Simulation summary

ZnAl2Se4 (R-3m), biaxially strained by +3% in the (0001) plane; DD-r2SCANH; calculated electronic band gap: 2.16 eV; vs lab value: unstrained ZnAl2Se4 (I-4): band gap = 3.52 eV (13 K, optical energy gap)
Rb2AuBi (Cmcm); HSE06; calculated electronic band gap: 1.49 eV
K3AlF6 (I4/mmm); GW (G0W0 from HSE06); calculated electronic band gap: 10.10 eV
Ta7Ni (Im-3m), +1.5% biaxial strain in the (110) plane; HSE06; calculated electronic band gap: 0.00 eV
Pt3Ag2Cu2 (I4mm); r2SCAN; calculated electronic band gap: 0.00 eV
ordered Mg0.6Cd0.2Zn0.2Se0.2Te0.8 (Cm); GW (G0W0 from r2SCAN); calculated electronic band gap: 2.63 eV
PoCl2 (P4/mmm), initial space group P4/mmm; HISS; calculated electronic band gap: 0.00 eV
SbCl5 (P63/mmc); PBE0; calculated electronic band gap: 3.91 eV
VPtS3Se (Pm), constrained to the SnPtS3Se lattice; rev-vdW-DF2 (remark: doubtful: the cells may differ in a second way, such as a distortion that only some of them made, so their differences needn't come from the stated change); calculated electronic band gap: 0.00 eV
InGa2BSb4 (R3m), under 2 GPa; PBEsol; calculated electronic band gap: 0.00 eV
MoHf2Se3Te3 (P3m1), on the lattice of MoW2Se3Te3; rev-vdW-DF2; calculated electronic band gap: 0.00 eV
C10H6S2 (P-1), under 2 GPa; M05-2X; calculated electronic band gap: 5.44 eV
C12H8AuN5O3 (C2); r2SCAN+D3(BJ); calculated electronic band gap: 1.54 eV
FrCsPtH2 (P4/mmm); r2SCAN; calculated electronic band gap: 1.59 eV
ordered ZrSe1.5Te0.5 (P-6m2); HSE06+D3(BJ); calculated electronic band gap: 0.00 eV
LiAgC2 (P-6m2), (0001)-plane biaxial strain: +3%, cell clamped out of plane; PBEsol; calculated electronic band gap: 1.35 eV
chalcopyrite CuGaSe2, [110]–[001] shear strain: +1.2%; GLLB-SC; calculated electronic band gap: 1.04 eV; vs lab value: unstrained CuGaSe2 (I-42d): band gap = 1.68 eV (bulk)
Zr2RuGe2 (P4/mbm), under uniaxial strain of +0.5% in the [110] direction; HSEsol; calculated electronic band gap: 0.00 eV
In4AlP3Sb2 (Imm2), on the lattice of Ga4AlP3Sb2; HSE06; calculated electronic band gap: 1.04 eV
NbMoB (Cmcm); r2SCAN; calculated electronic band gap: 0.00 eV
AlB4Sb3As2 (R3m), under uniaxial strain of +0.75% in the [11-20] direction; PBEsol; calculated electronic band gap: 0.00 eV
PbCd2ZnSe4 (Cm), (010)-plane biaxial strain: +1.6%, cell clamped out of plane; B3LYP; calculated electronic band gap: 1.25 eV
HfGeO4 (I-4m2); DSH; calculated electronic band gap: 6.06 eV
CrAg3Te4 (P-43m); HSE06; calculated electronic band gap: 0.00 eV